formula & symmetry & system & theory & remark & result & experiment \\
\hline
Al6CrHf & P4/mmm & - & PBEsol+DMFT & - & calculated band gap 0.00 eV & - \\
η-AuSn4 & Ccce & [010], [001] shear strain component = +1.5% & vdW-DF3-opt1 & - & density of states within about 0.2 eV of the Fermi level 0.449 states/eV per atom & - \\
Bi2FeLa6 & P-62m & - & GGA-PBEsol & - & density 8.068 g/cm³; mean distance to the nearest neighbour 3.134 Å; lattice constant a 8.634 Å; lattice constant c 4.168 Å; mean distance from the La site to its first shell of neighbours 3.458 Å & - \\
RbKC2O2 & Cmcm & -1.5% uniaxial strain along [010] & GGA-PBEsol & - & calculated band gap 2.33 eV & - \\
Y8C2BiPb3 & Amm2 & - & GGA-PBEsol & - & density of states within about 0.4 eV of the Fermi level 0.457 states/eV per atom & - \\
Co2Fe5Mn & I4/mmm & - & PBEsol+DMFT & - & largest lasting moment of a d shell in the paramagnet 2.179 μB; largest instantaneous moment of a d shell 2.833 μB & - \\
cubic perovskite O3SiSr & - & - & DFT-LDA & - & volume 9.6 Å³ per atom & O3SiSr (C2/c): volume 14.87 Å³/atom (293 K, diffraction) \\
FeZn3Zr2 & P63/mmc & - & GGA-PBEsol & - & density of states within about 0.4 eV of the Fermi level 0.936 states/eV per atom; spin polarisation near the Fermi level -16.12 %; shear modulus (Hill average) 61.60 GPa; Young's modulus (Hill average) 158.8 GPa; elastic constant C11 187.0 GPa; elastic constant C12 97.62 GPa & - \\
C8H6Se2 & P21/c & external pressure of 1 GPa & HSE06+D3 & doubtful: two programs disagree under rVV10 & mean electron mass 1.99 electron masses & - \\
F3Lu & P63/m & - & HSEsol & - & calculated band gap 10.36 eV & - \\
MgAl2O4 spinel & Fd-3m & +1.5% uniaxial strain along [111] & DSH & - & calculated band gap 8.86 eV & - \\
Ca2NbN3 & C2/c & -2% biaxial strain in the (010) plane & B1WC & - & calculated band gap 3.26 eV & - \\
BaIrO6Si & P312 & [0001], [11-20] shear strain component = +2.25% & r²SCAN & - & net moment 0.33 μB per atom & - \\
Nb4O5 & P42/nmc & (100) biaxial strain, ε = -1.2% & r²SCAN & - & density of states within about 0.4 eV of the Fermi level 0.272 states/eV per atom; energy relative to the unstrained cell 4.648 meV/atom; mean in-plane stress, positive in tension -5.098 GPa & - \\
CuInSTe & R3m & - & WC & doubtful & mean Fermi velocity 3.636 10⁵ m/s & - \\
Heusler Co2FeIn & - & - & vdW-DF2 & doubtful: it includes the strain energy of another functional's geometry & energy of formation 0.27 eV per atom & - \\
Co5Cu & Cmmm & - & optB88-vdW & - & density of states within about 0.2 eV of the Fermi level 1.040 states/eV per atom; spin polarisation near the Fermi level -69.67 %; largest spin moment on one atom 1.664 μB & - \\
Au5NiSb & P4/mmm & - & DFT-LDA & - & energy of formation 0.08 eV per atom & - \\
Cd2Nb2O7 & C2/m & - & GGA-PBEsol & doubtful & hole mass (harmonic mean over directions) 1.780 m_e & - \\
BaSi7P10 & P1 & - & SCAN & - & mean electron mass 0.34 electron masses & - \\
Cr2MoN4V & P-6m2 & -2.25% biaxial strain parallel to (0001), zero out-of-plane strain & r2SCAN+rVV10 & - & density of states within about 0.2 eV of the Fermi level 0.430 states/eV per atom; energy relative to the unstrained cell 23.69 meV/atom; mean in-plane stress, positive in tension -20.80 GPa & - \\
BaPb2Te3 & P-3m1 & - & PET-MAD-S 1.6 (machine-learned potential) & - & shear modulus (Hill average) 20.26 GPa; Young's modulus (Hill average) 51.28 GPa; elastic constant C11 62.03 GPa; elastic constant C12 18.39 GPa; elastic constant C13 28.69 GPa; elastic constant C33 52.36 GPa & - \\
Ba2AgHg4Sb3 & P-4m2 & on the lattice of Ba2AgAu4Sb3 & BEEF-vdW & doubtful & density of states within about 0.2 eV of the Fermi level 0.418 states/eV per atom & - \\
Ni3Sb2 & Ibam & (001) biaxial strain, ε = +1% & DFT-LDA & - & density of states within about 0.2 eV of the Fermi level 0.469 states/eV per atom & - \\